First-principles data

Task: estimate the vdW-DF2 result for delta-Al₃Ni₂ (P-3m1).
Answer: theoretical band gap 0.00 eV

In the lab, unstrained Li2O (Fm-3m) shows a density of 2.02 g/cm³.
Q: What does DFT-PBEsol give for antifluorite Li₂O (biaxially strained by -2% in the (001) plane)?
A: The density is 2.146 g/cm³, the mean distance to the nearest neighbour is 1.958 Å, the shortest distance from Li to its first shell of neighbours is 1.958 Å, the longest distance from Li to its first shell of neighbours is 1.958 Å and the strain normal to the (001) plane is 0.418 %.

As measured, Na (Im-3m) has a density of 0.971 g/cm³ (at STP) and a = 4.29 Å (bcc, 298 K).
Task: estimate the DFT-PBEsol result for bcc Na.
Answer: density 1.065 g/cm³, mean distance to the nearest neighbour 3.597 Å, lattice constant a 4.154 Å and mean distance from the Na site to its 8 nearest neighbours 3.597 Å

Q: What does DFT-PBE give for WPtSi (F-43m)?
A: The density of states within about 0.2 eV of the Fermi level is 1.147 states/eV per atom and the mean Fermi velocity is 2.890 10⁵ m/s.

Q: What does DFT-PBEsol give for ordered Ga₀.₅Al₀.₅N (P4/mmm) (P = 5 GPa) (remark: without LO-TO splitting)?
A: The top optical phonon is 661 cm⁻¹.

Task: estimate the DFT-PBEsol result for LaRuSi (P6₃/mmc).
Answer: theoretical band gap 0.00 eV

Task: estimate the DFT (LDA) result for B2 PdCu.
Answer: elastic constant C11 237.9 GPa, elastic constant C12 195.2 GPa, elastic constant C44 121.3 GPa and Poisson's ratio (Hill average) 0.366

Experimentally, unstrained SiO2 (P42/mnm) has an optical gap of 8.75 eV (single crystal, 290 K, optical absorption threshold).
Task: estimate the HSE06@PBE result for α-quartz SiO₂ (biaxially strained by +1% in the (0001) plane).
Answer: theoretical smallest direct gap 7.926 eV

As measured, NiAl (Pm-3m) has a bulk modulus of 166 GPa.
Task: estimate the DFT-PBEsol result for NiAl (R-3m).
Answer: bulk modulus 173 GPa

Task: estimate the DFT-PBEsol result for SnSi3 (P-4m2) (+1.5% biaxial strain in the (001) plane, other dimensions held).
Answer: energy relative to the unstrained cell 5.407 meV/atom and mean in-plane stress, positive in tension 2.510 GPa

As measured, Zr (P63/mmc) has a volume of 23.28 Å³/atom (diffraction).
Task: estimate the DFT-PBEsol result for hcp Zr.
Answer: volume 22.5 Å³ per atom

Task: estimate the DFT-PBEsol result for Al3Pt (Pm-3n).
Answer: volume 15.1 Å³ per atom

When YCu (Pm-3m) is measured, the band gap is 0 eV (B2 (CsCl type), a metal, no gap).
Q: What does revPBE give for CsCl-type YCu?
A: The theoretical band gap is 0.00 eV.

Task: estimate the DFT-PBEsol result for ZnGeN₂ (R-3m) (biaxially strained by -1.2% in the (0001) plane).
Answer: strain normal to the (0001) plane 0.540 %

Task: estimate the DFT-PBEsol result for ordered AlP₀.₅As₀.₅ (P3m1) (biaxially strained by -1.2% in the (11-20) plane).
Answer: volume 21.3 Å³ per atom

Task: estimate the DFT-PBE result for VNbCN (R3m).
Answer: density of states within about 0.2 eV of the Fermi level 0.438 states/eV per atom and mean Fermi velocity 4.498 10⁵ m/s

In the lab, Ti (P63/mmc) shows a volume of 17.64 Å³/atom (diffraction).
Q: What does MS2 give for Ti (Fm-3m)?
A: The volume is 17.2 Å³ per atom.

Q: What does WC give for CrMo (Pm-3m) (remark: doubtful: it includes the strain energy of another functional's geometry)?
A: The energy of mixing from Cr and Mo in the Im-3m structure is 60.50 meV/atom.

In experiments on HfB2 (P6/mmm), the volume is 9.90 Å³/atom (diffraction).
Q: What does DFT-r2SCAN give for hexagonal HfB₂?
A: The volume is 9.9 Å³ per atom.

Experiment gives unstrained LaH2 (Fm-3m) a band gap of 0 eV (a metal, no gap).
Task: estimate the DFT (LDA) result for fluorite-type LaH2 (Fm-3m) (+0.5% biaxial strain in the (001) plane).
Answer: theoretical band gap 0.00 eV

Q: What does DFT-PBEsol give for NaN₃ (R-3m) (+1% [11-20] uniaxial strain) (remark: doubtful: the cell may not be fully relaxed)?
A: The mean electron mass is 1.51 electron masses.

Measurements on unstrained SiC (3C, F-43m) find a smallest direct gap of 5.8 eV (X5v-X1c critical point transition, assigned with band calculation, reflectivity).
Q: What does DFT-PBE give for wurtzite SiC (strained +1.5% in shear between [0001] and [11-20])?
A: The theoretical smallest direct gap is 3.942 eV.

Task: estimate the PET-OMAD-S (machine-learned potential) result for ordered Sc₀.₅Ga₀.₅N (R-3m).
Answer: shear modulus (Hill average) 97.45 GPa, Young's modulus (Hill average) 254.6 GPa, elastic constant C11 424.5 GPa, elastic constant C12 143.2 GPa, elastic constant C13 106.8 GPa and elastic constant C33 412.9 GPa

Task: estimate the DFT-PBE result for Ir₂CuAl (P3m1).
Answer: volume 13.9 Å³ per atom